DFT results

W2MoTaN4 (tungsten molybdenum tantalum nitride) [P3m1], (11-20) facet, 4.3 Å thick film / GGA-PBE / workfunction: 4.10 eV
gamma-copper(I) bromide [F-43m] / GGA-PBEsol / E_form: -0.33 eV atom⁻¹; vs expt.: formation enthalpy -105 kJ/mol (single crystal, 298.15 K)
galena (lead(II) sulfide), (110) facet, 4.2 Å thick film / GGA-PBE / surface energy per unit area: 0.17 J/m2
rock salt cesium chloride(001) surface, 6.9 Å thick film / GGA-PBEsol / electron affinity (EA): 1.05 eV
Ga3AlAs4 (gallium aluminum arsenide) [Cm], (010) facet, 8.2 Å thick film / GGA-PBE / electron affinity (EA): 3.97 eV
Ru2GeSi [P21], (001) surface, 14.5 Å film / GGA-PBE / computed band gap Eg: 0.00 eV; vs expt.: bulk RuSi0.5Ge0.5 (alloy, P213): band gap 0.2 eV (electrical transport)
CuSnO2 (copper tin oxide) [P4mm], 2D slab, 1L / PBE+D3(BJ) / cleaving energy: 0.38 J/m2
SnSi5C6 [P3m1], B substituting for C (site 1 of 6), 1 in 18 / GGA-PBE (remark: doubtful) / total magnetic moment per cell: 0.201 μB / largest single-site spin moment (m_max): 0.035 μB
HgZnS2 [P3m1], (11-20) surface, 3.9 Å film / DFT-LDA / ionization potential: 6.12 eV
MgZn3O4 (magnesium zinc oxide) [P-4m2], oxygen-site phosphorus (P_O) (next to 4 Zn), site fraction 1/16 / B3LYP (remark: doubtful) / total magnetic moment per cell: 1 μB
calcium digermanide(11-20) surface [P6_3mc], 4.0 Å thick film / PET-MAD-S 1.6 (machine-learned potential) / surface energy per unit area: 0.83 J/m2
TiNbGe2Si2 [C2] / GGA-PBEsol / density of electronic states g(E) within roughly 0.2 eV on either side of the Fermi level: 0.275 states/eV per atom
Ga8Se5Te2S, 2D slab / MS2 / harmonic mean of the directional hole effective masses: 2.233 m₀
BPSO3 [P1] / MACE-MPA-0 (machine-learned potential) / B0: 49 GPa
MgCdSe2 (magnesium cadmium selenide) [P3m1], (11-20) facet, 6.5 Å thick film / GGA-PBEsol / ionization potential: 6.04 eV
Zr2AlN (zirconium aluminum nitride) [P6_3/mmc], neutral aluminum vacancy defect (Vac_Al), supercell size: 32 atoms / revPBE / density of electronic states g(E) within roughly 0.4 eV on either side of the Fermi level: 0.473 states/eV per atom
trirutile magnesium tantalate(001) surface, 4.6 Å thick film / MACE-MPA-0 (machine-learned potential) / surface energy per unit area: 2.32 J/m2
PtNiGe2 (platinum nickel germanide) [P2_1/m] / SevenNet-l3i5 (machine-learned potential) / mean atomic volume: 15.3 Å³ per atom
SiAsPO7 [P2_1] / GGA-PBEsol / average distance between P and its 4 nearest neighbours: 1.539 Å / average distance between As and its 4 nearest neighbours: 1.697 Å
V2MoO8 (vanadium molybdenum oxide), vanadium-site tin (Sn_V) (site 2 of 2) in a sheet, site fraction 1/6 / HSE (remark: doubtful) / ionization potential: 9.53 eV
gallium arsenide(110) surface, 8.1 Å thick film / HSE06@PBE / electron affinity (EA): 3.66 eV; vs expt.: electron affinity 4.07 eV (single crystal, (110) face, photoelectric threshold minus gap)
YMo4N5 (yttrium molybdenum nitride) [P4/mmm], neutral nitrogen vacancy defect (Vac_N) (4-fold site), 30-atom simulation cell, with respect to the elemental phases / PET-OMat-S (machine-learned potential) / ΔEf: 1.66 eV
Ga5AlAs6 (gallium aluminum arsenide) [P3m1], neutral gallium vacancy defect (Vac_Ga) (site 1 of 5), 48-atom simulation cell, with respect to the elemental phases / GGA-PBEsol / ΔEf: 3.08 eV
W3MoB8 (tungsten molybdenum boride) [P3m1], tungsten-site zirconium (Zr_W) (site 2 of 3), x_Zr = 8.33% / GGA-PBEsol (remark: doubtful: the average over energy may be far from the value at the Fermi level itself, and can even change the other way) / density of electronic states g(E) within roughly 0.4 eV on either side of the Fermi level: 0.278 states/eV per atom